First-principles data

Experimentally, GeSe0.5S0.5 (alloy, Pnma) has an ionisation energy of 5.6 eV (XPS). We ran r²SCAN+rVV10 on ordered GeSe0.5S0.5(001) (P2_1/m, no. 11) and found that its VBM depth below vacuum is 4.97 eV.
We ran DFT-r2SCAN on AlIr4Fe5 (Cmmm, no. 65) and found that its E_f is -0.34 eV per atom.
We ran DFT-r2SCAN on In3Cu3Pd4Ni2 (P-1, no. 2) and found that its E_f is -0.28 eV per atom.
When the (100) surface of Sc6V26C27 (Pm-3m) is calculated with DFT-r2SCAN, the surface energy is 1.27 J m⁻².
When K6In2NHS5 (P1) is calculated with r²SCAN+rVV10, the self-trapping energy of the hole polaron is 0.50 eV and the STH level depth is 1.39 eV.
We ran DFT-r2SCAN on Ga6Zr2H (Fm-3m, no. 225) (no spin) and found that its E_f is -0.31 eV per atom.
We ran DFT-r2SCAN on a neutral vacancy on the O sublattice (V(O)) in Th7Ni2O12 (P-3m1, no. 164) and found that its net moment change per monovacancy (ΔM_vac) is 0.00 μB.
In the lab, GaLi3N2 (Ia-3) shows an optical gap of 4.15 eV (Li3AlN2 type, 298 K, optical absorbance and photoacoustic). We ran DFT-HSE06 on GaLi3N2 (Ia-3, no. 206) and found that its calculated smallest direct gap is 3.74 eV.
We ran DFT-r2SCAN on Ag14Cu3Ba2 (R-3m, no. 166) and found that its density ρ is 8.91 g/cm^3, its decomposition energy (negative if stable) is 34 meV atom⁻¹, its cohesive energy per atom is 3.02 eV per atom and its N(E_F) is 0.23 per eV per atom.
When DyLiOF2 (Cmcm, no. 63) is calculated with DFT-r2SCAN (remark: 4f moments left out), the net magnetization is 0.00 μB per atom.
We ran DFT-r2SCAN on ScAsTe (P2_13, no. 198) and found that its net magnetization is 0.00 μB per atom.
When the (001) surface of Ir2Ga (P2/m) is calculated with DFT-r2SCAN, the E_vac − E_F is 4.93 eV.